First-principles data

According to PBEsol, rock-salt zinc monoxide in #225 (under an applied pressure of 6 GPa) (remark: without LO-TO splitting) has a highest zone-center phonon of 267 cm-1. In the lab, ZnO (P63mc) shows a highest zone-centre phonon of 552 cm⁻¹ (the silent B1 mode, at 10 K, by inelastic neutron scattering, on a single crystal).

At the r²SCAN level, Al1 C2 Zr1 in #166 shows a resistivity times mean free path, ρλ (mean over directions) of 7.925 10⁻¹⁶ Ω m², a resistivity times mean free path, ρλ (in the basal plane) of 7.598 10⁻¹⁶ Ω m², a resistivity times mean free path, ρλ (along c) of 8.669 10⁻¹⁶ Ω m², a Poisson's ratio (Hill average) of 0.324, a longitudinal speed of sound in a polycrystal of 7.801 km/s and a transverse speed of sound in a polycrystal of 3.977 km/s.

According to GW (G0W0@PBE), beta-beryllium monoxide has a theoretical smallest direct gap of 10.02 eV. Experiment gives BeO (wurtzite, P63mc) a band gap of 10.6 eV.

According to PBE+D3(BJ), CdO in Fm-3m (+0.75% biaxial strain in the (111) plane) has a volume of 13.5 Å³/atom. Measurements on unstrained CdO (Fm-3m) find a volume of 12.94 Å³/atom (diffraction).

At the r²SCAN level, C1 Hf2 N2 Nb1 in #156 shows a formation energy of -1.49 eV/atom.

According to r²SCAN, zinc-blende boron monoarsenide ((001) biaxial strain, ε = -2.4%) has a hole mass (harmonic mean over directions) of 0.214 m_e, an energy relative to the unstrained cell of 17.65 meV/atom and a mean in-plane stress, positive in tension of -8.651 GPa.

At the r²SCAN level, Al3Ag in P4/mmm (on the lattice of Ru3Ag) shows a bulk modulus of 163 GPa.

According to PET-OMat-S (machine-learned potential), fluorite-type strontium dichloride in #225 (under an applied pressure of 1.5 GPa) has a volume of 28.0 Å³/atom. In the lab, SrCl2 (Fm-3m) at ambient pressure shows a volume of 28.30 Å³/atom (diffraction).

According to HSE06@PBE, tetragonal rutile tin(IV) oxide ((001) biaxial strain, ε = +3%) has a theoretical smallest direct gap of 2.436 eV. Experiment gives unstrained SnO2 (rutile, P42/mnm) a band gap of 3.6 eV (direct, low temperature).

According to r²SCAN, Pd (palladium) in #225 (under biaxial strain of +2.25% in the (001) plane, other dimensions fixed) has a resistivity from phonons at 300 K (in the basal plane) of 11.91 μΩ cm, a resistivity from phonons at 300 K (along c) of 12.22 μΩ cm, an electron-phonon coupling constant λ of 0.449 and an electrons' mean free path at 300 K of 6.664 nm. As measured, unstrained Pd (Fm-3m) has a resistivity of 11 μΩ cm (293 K). As measured, unstrained Pd (fcc, Fm-3m) has a resistivity of 10.8 μΩ cm (273 K).

At the rSCAN level, NaCl-type lanthanum monophosphide (under an applied pressure of 6 GPa) shows a volume of 26.0 Å³/atom. Measurements on LaP (Fm-3m) at ambient pressure find a volume of 27.18 Å³/atom (diffraction).

At the r²SCAN level, hcp yttrium in #194 ((11-20) biaxial strain, ε = -0.75%) shows an electron-phonon coupling constant λ of 0.718 and an electrons' mean free path at 300 K of 2.004 nm. Experiment gives unstrained Y (α, P63/mmc) an electron–phonon coupling constant of 0.3.

At the PET-OMAD-S (machine-learned potential) level, Al3 Ba2 Ge3 H3 Sr1 in #146 shows a shear modulus (Hill average) of 35.18 GPa, a Young's modulus (Hill average) of 84.79 GPa, a highest zone-centre vibration of the computed cell of 1216 cm⁻¹, an energy of mixing from BaAlGeH and SrAlGeH in the P3m1 structure of 1.792 meV/atom, a Poisson's ratio (Hill average) of 0.205 and a longitudinal speed of sound in a polycrystal of 4.554 km/s.

According to PBEsol, hexagonal diamond Si in P63/mmc (+0.75% shear strain between [1-100] and [11-20]) (remark: without LO-TO splitting) has a highest zone-center phonon of 505 cm-1. In experiments on unstrained Si (4-layer polytype, P63/mmc), the highest zone-centre phonon is 516 cm⁻¹ (powder, Raman at room temperature).

At the PBEsol level, rock-salt NaBr in Fm-3m shows a bulk modulus of 22 GPa. Experiment gives it a bulk modulus of 19.9 GPa (rocksalt, 293 K).

According to GW (G0W0@PBEsol), zinc-blende cadmium(II) selenide (under an applied pressure of 4.5 GPa) has a theoretical smallest direct gap of 1.398 eV. Experiment gives CdSe (zincblende, F-43m) at ambient pressure a band gap of 1.7 eV (300 K).

At the PBEsol level, B1 Ge1 Li1 O4 in #82 ((001) biaxial strain, ε = +1.6%) shows an energy relative to the unstrained cell of 1.784 meV/atom and a mean in-plane stress, positive in tension of 2.094 GPa.

At the r²SCAN level, AgAl in P2/m shows a lattice constant a of 4.724 Å, a lattice constant b of 2.879 Å, a lattice constant c of 7.226 Å, a density of 6.835 g/cm³, a mean distance to the nearest neighbour of 2.751 Å and a β of the conventional cell of 91.04 °.

According to PBEsol+D3, zinc-blende aluminium arsenide (uniaxially strained by -1.2% along [110]) has a hole mass (harmonic mean over directions) of 0.245 m_e.

At the Stillinger-Weber (force field) level, Cd1 Se1 Te2 Zn2 in #119 shows a shear modulus (Hill average) of 23.84 GPa, a Young's modulus (Hill average) of 62.62 GPa, an elastic constant C11 of 81.68 GPa, an elastic constant C12 of 36.18 GPa, an elastic constant C13 of 45.97 GPa and an elastic constant C33 of 84.58 GPa.

At the MACE-MPA-0 (machine-learned potential) level, RuO2 (ruthenium oxide) in #136 shows a formation energy of -1.17 eV/atom. Measurements on it find a formation enthalpy of -72.8 kcal/mol (298 K).

At the r²SCAN level, MoB in P-6m2 (on the lattice of MoC) shows a density of states within about 0.2 eV of the Fermi level of 0.815 states/eV per atom and a mean Fermi velocity of 4.629 10⁵ m/s.

At the PET-OMAD-S (machine-learned potential) level, Al2 As2 In1 Sb1 in #119 shows a volume of 26.6 Å³/atom.

At the PBEsol level, MoCo2Ag in P4/mmm shows a formation energy of 0.42 eV/atom.